K2Cd2O3 [P21/c, No. 14] by GW (G0W0@r2SCAN) => calculated direct band gap 2.29 eV
NbN/ZnO(000-1) by r2SCAN => interface energy E_int -0.82 J m-2
FePd5 [P-62m, No. 189] by r2SCAN with spin–orbit coupling => magnetic anisotropy energy density -0.89 MJ/m³, MCA energy -0.49 meV per magnetic atom
hcp Er(0001) on a rhombohedral ZnSnF6(01-12) substrate by r2SCAN+rVV10 with HSE06 band edges (remark: this method failed a lab check: a barrier's change between two metals on one substrate; 4f levels left out) => E_c − E_F at the interface 0.25 eV
Cs2MnBr4Cl2 [I4/mmm, No. 139] by r2SCAN with spin–orbit coupling => m_orb(Br) for M ∥ c 0.018 Bohr magnetons
Fr2AmCl8 [C2/m] by r2SCAN+rVV10 => formation enthalpy with spin-orbit coupling -1.824 eV atom⁻¹
TlAgTe [Pnma, No. 62], substitutional fluorine on the tellurium site (F_Te) by HSE06 => transition level ε(+1/−1) measured from the VBM 0.68 eV, transition level ε(+1/−1) measured down from the CBM 0.41 eV
ScSi/F-terminated diamond(110) by r2SCAN with HSE06 band edges (remark: this method failed its lab check) => E_c − E_F at the interface 2.02 eV, E_F − E_v at the interface 3.28 eV
Ca3Rh2Zn [R-3c, No. 167] by r2SCAN => luminous transmittance T_lum for a 10 nm thin film 34 %
Bi4SnTe7 [P-3m1, No. 164], positive charge carriers (holes) by HSE06 with spin–orbit coupling => peak relaxation-time-normalized power factor at 900 K 15 ×10¹⁰ W/(m K² s)
Ag8SnSe6 [Pmn21], on the r2SCAN structure by G0W0@HSE06 (remark: it relaxed far from the starting structure) => calculated energy gap 1.14 eV; vs experimental value: band gap = 0.8 eV (powder, optical absorption)
Rb3Pa2S5Cl2 [I4/mmm, No. 139] by r2SCAN+rVV10 => average Bader charge of Rb 0.86 e, average Bader charge of Pa 2.34 e, average Bader charge of S -1.14 e, average Bader charge of Cl -0.77 e
MnPt9Sn2 [P4/mmm, No. 123] by r2SCAN with spin–orbit coupling => m_orb(Mn) for M ∥ c 0.026 Bohr magnetons, Mn orbital moment for magnetization along the a axis 0.028 Bohr magnetons
HoOsB2 [Pnma, No. 62] by r2SCAN => osmium electric field gradient (V_zz) 16.6 ×10²¹ V/m², EFG asymmetry (Os) 0.72, magnitude of C_Q(Os) 346 MHz, max. NQR freq. (Os) 187 MHz, boron electric field gradient (V_zz) 0.35 ×10²¹ V/m²
Ge2SeS [Pmc21], F on Se's site by HSE06 => transition level ε(+1/−1) measured from the VBM 1.10 eV, transition level ε(+1/−1) measured down from the CBM 0.46 eV
BiNiO3 [R3, No. 146] by r2SCAN => Curie–Weiss temperature 91 K; vs experimental value: BiNiO3 (perovskite, P-1): Curie-Weiss temperature = -262 K